Simulation summary

Nb3Rh [Pm-3n, no. 223]; WC; mean atomic volume 16.7 Å3/atom; vs observed: volume = 16.73 Å³/atom (diffraction)
Ba2SrLaRuZnO8 [Amm2, no. 38]; SevenNet-0 (machine-learned potential); mean atomic volume 15.3 Å3/atom